Calculated properties

DFT-r2SCAN predicts that a (10-10)-oriented surface of hexagonal ordered Hg0.5Zn0.5S (space group P63mc) (3.4 Å film) has an ionization energy of 5.64 eV. PW91 predicts that the (11-20) surface of Mg3HgSTe3 (space group P3m1) (11.1 Å film) has an ionization energy of 5.28 eV. PBE+U gives a (110)-oriented surface of tetragonal zircon VBiO4 (space group I41/amd) (10.5 Å film) an ionization energy of 7.48 eV. DFT-PBE predicts that a (010)-oriented surface of monoclinic Al6As5P (space group Cm) (12.1 Å film) has an ionization energy of 5.37 eV. DFT-PBEsol gives a (111)-oriented surface of Ge (13.3 Å film, hydrogen-capped) an ionization energy of 4.40 eV. DFT-PBEsol predicts that a (100)-oriented surface of monoclinic ordered Sn0.25Si0.75 (space group C2/m) (6.6 Å film, hydrogen-capped) has an ionization energy of 4.73 eV. DFT-PBE predicts that a (110)-oriented surface of CsCl-type KI (9.2 Å film) has an ionization energy of 4.98 eV. In experiments on KI (Fm-3m), the ionisation energy is 7 eV (approximate intrinsic photoelectric threshold, photoemission threshold). PBE0@PBE predicts that a (11-20)-oriented surface of rhombohedral AlNaSSe (space group R3m) (9.0 Å film) has an ionization energy of 5.83 eV. PBE+D4 gives the (110) surface of MgZnO2 (space group P4/mmm) (4.2 Å film) an ionization energy of 4.53 eV. PBE0@PBE gives the (110) surface of zinc-blende SiGe (space group F-43m) (11.8 Å film, hydrogen-capped) an ionization energy of 5.14 eV. HSE06@PBE gives a (100)-oriented surface of β-NaFeO2-type ZnGeN2 (8.3 Å film) an ionization energy of 6.42 eV. DFT (LDA) predicts that a sheet of Bi4S3Te3 (space group Cm) (1 layer) (remark: doubtful) has an ionization energy of 5.48 eV. optB86b-vdW predicts that a sheet of SnBiInTe4 (space group R3m) (2 layers) (remark: doubtful) has an ionization energy of 4.76 eV. PBEsol+D3(BJ) gives a (001)-oriented surface of cubic SnSe2 (space group Fd-3m) (8.3 Å film) an ionization energy of 5.48 eV. optB88-vdW predicts that a (010)-oriented surface of monoclinic ordered Hf0.5Ti0.5O2 (space group Pc) (5.3 Å film) has an ionization energy of 8.31 eV. DFT-PBEsol predicts that a (100)-oriented surface of monoclinic CdMg2O3 (space group C2/m) (13.2 Å film) has an ionization energy of 4.77 eV. DFT-PBEsol predicts that a (010)-oriented surface of orthorhombic SnPbS2 (space group Amm2) (10.3 Å film) has an ionization energy of 4.82 eV. DFT-PBEsol gives a (11-20)-oriented surface of rhombohedral CdPbTe2 (space group R-3m) (4.4 Å film) an ionization energy of 4.92 eV. DFT-PBEsol predicts that the (11-20) surface of Ga3PAsSb (space group P3m1) (8.1 Å film) has an ionization energy of 4.88 eV. PBE+D3(BJ) predicts that a two-dimensional crystal of monoclinic NbInP2Br2 (space group Pm) (1 layer) has an ionization energy of 5.80 eV. SCAN predicts that a sheet of CdCl2 (space group R-3m) (3 layers) has an ionization energy of 8.35 eV. DFT-PBEsol predicts that a (100)-oriented surface of tetragonal WAlGaO6 (space group P-421m) (9.2 Å film) has an ionization energy of 7.45 eV. DFT-PBEsol predicts that a (11-20)-oriented surface of trigonal Hg3S2Te (space group P3m1) (4.4 Å film) has an ionization energy of 5.32 eV. DFT-PBE gives a (110)-oriented surface of rutile (TiO2) (6.6 Å film) an ionization energy of 7.46 eV. Experiment gives it an ionisation energy of 8.2 eV ((110) face). DFT-HSE06 predicts that a (11-20)-oriented surface of rhombohedral LiSbTe2 (space group R-3m) (8.5 Å film) has an ionization energy of 4.97 eV. rVV10 predicts that a two-dimensional crystal of CdCl2-type CoCl2 (space group R-3m) (1 layer) has an ionization energy of 6.58 eV. LDA+SOC gives a two-dimensional crystal of trigonal WSSe (space group P-3m1) (1 layer) (remark: doubtful) an ionization energy of 5.09 eV. HSE06@PBE predicts that a two-dimensional crystal of orthorhombic ordered MoSe1.5Te0.5 (space group Pmc21) (2 layers) (remark: doubtful) has an ionization energy of 4.68 eV. LAK gives a two-dimensional crystal of monoclinic InSe (4 layers) an ionization energy of 5.71 eV. HSEsol gives a two-dimensional crystal of orthorhombic TiZrHf2N4Br4 (space group Fmm2) (2 layers) (remark: doubtful) an ionization energy of 7.16 eV. r²SCAN+rVV10 predicts that a two-dimensional crystal of orthorhombic ordered W0.5Mo0.5Te2 (space group Pmmn) (4 layers) has an ionization energy of 4.90 eV. r²SCAN+D3(BJ) gives a two-dimensional crystal of monoclinic ZrHfS3Te (space group Cm) (5 layers) (remark: doubtful: the smearing may have much effect on the result) an ionization energy of 5.14 eV.